Computed values

r2SCAN meta-GGA predicts that rhombohedral CsCuTe [R-3] has a formation energy of -0.70 eV/atom. r2SCAN meta-GGA gives triclinic TlHf9TaO21 [P-1] a formation energy of -3.54 eV/atom. r²SCAN+rVV10 gives CsRb5Mg5Br2Cl14 [I4mm] a formation energy of -2.26 eV/atom. r2SCAN meta-GGA predicts that orthorhombic ScHf2IrGeAs [Pmmn] has a formation energy of -1.11 eV/atom. r2SCAN meta-GGA gives rhombohedral MgCu3 [R-3m] a formation energy of -0.06 eV/atom. r²SCAN+rVV10 predicts that rhombohedral C4H2BN [R3m] has a formation energy of -0.39 eV/atom. HSE06 hybrid DFT predicts that cubic YAs (yttrium monoarsenide) [F-43m] has a formation energy of -1.21 eV/atom. Experimentally, YAs (Fm-3m) has a formation enthalpy of -324 kJ/mol (298 K, thermochemical tables). HSE06 hybrid DFT gives tetragonal SrZn7Ge8As16 [P-4] a formation energy of -0.20 eV/atom. r²SCAN+rVV10 predicts that cubic Os2HfSn [Fm-3m] has a formation energy of -0.34 eV/atom. r2SCAN meta-GGA gives cubic TiCoZn2 [F-43m] a formation energy of -0.20 eV/atom. r²SCAN+U gives monoclinic CaCo3As8O16 [P2] a formation energy of -1.50 eV/atom. r²SCAN+rVV10 gives monoclinic Cu2CdSnTe3S [Cm] a formation energy of -0.29 eV/atom. r²SCANh gives KY2PS2 [P-3m1] a formation energy of -2.11 eV/atom. r2SCAN meta-GGA predicts that tetragonal Ir19Al14Si28 [I4/mmm] has a formation energy of -0.62 eV/atom. r2SCAN meta-GGA predicts that rhombohedral Cu5As2 [R-3m] has a formation energy of 0.08 eV/atom. HSE06 hybrid DFT gives monoclinic TiAs2O7 (titanium pyroarsenate) [P21/c] a formation energy of -1.82 eV/atom.